With r2SCAN+U+rVV10, we obtain for Li₉ZnFe₁₀Se₁₂S₈ (space group I4̄, tetragonal) a V/N of 21.7 Å³/atom. When SiS2 (I-42d) is measured, the volume is 21.34 Å³/atom (diffraction). Calculations on silicon(IV) sulfide (SiS₂) (space group P2₁/c, monoclinic) (spin-unpolarized) with r2SCAN+rVV10 yield a V/N of 22.9 Å³/atom. Calculations on PdSi₆ (space group P2₁/m, monoclinic) with r2SCAN meta-GGA yield a V/N of 19.0 Å³/atom. With SCAN, we obtain for rhodium orthovanadate (RhVO₄) (space group Pnc2, orthorhombic) a V/N of 10.0 Å³/atom.